DFT results

- Zr2RuSi2 (Immm): MS1 (remark: doubtful: it includes the strain energy of another functional's geometry) E_form -0.86 eV per atom
- strontium plumbate (Pm-3m, No. 221): HSE calculated VBM–CBM gap 0.00 eV; vs experimental value: SrPbO3 (Pnma): band gap = 1.76 eV (optical)
- brannerite-type cadmium metavanadate (C2/m, No. 12): LDA cell volume per atom 11.3 A^3/atom; vs experimental value: volume = 12.01 Å³/atom (diffraction)
- BaFGaMg2O4 (I4/mcm, No. 140): GGA-PBEsol E_form -2.56 eV per atom